Computed values

monoclinic ordered W0.5Mo0.5O2 in No. 14; HSEsol; computed electronic band gap: 0.00 eV
tetragonal PbRbI2Br in No. 123; GW (G₀W₀@LDA); computed electronic band gap: 2.09 eV
trigonal ordered Mg0.125Cd0.875O in No. 156; GGA-PBE; computed electronic band gap: 0.00 eV
calcite-type aluminum orthoborate in No. 167; PBEsol+U; computed electronic band gap: 5.71 eV
ScAlO3 in R32, -1.5% biaxial strain in the (11-20) plane; AM05; computed electronic band gap: 4.34 eV
Bi2Ga2SeTe2S3, sheet; PBE0@PBE; computed electronic band gap: 1.47 eV
monoclinic ordered GeS0.25Se0.75 in No. 4, -2.4% [010] uniaxial strain; HSE06@PBE; computed electronic band gap: 1.07 eV; vs experimental value: GeS0.25Se0.75 (alloy, Pnma): band gap 1.27 eV (nanostructure, diffuse reflectance)
Si2AsP, sheet, -1% biaxial strain in its plane; GLLB-SC; computed electronic band gap: 2.88 eV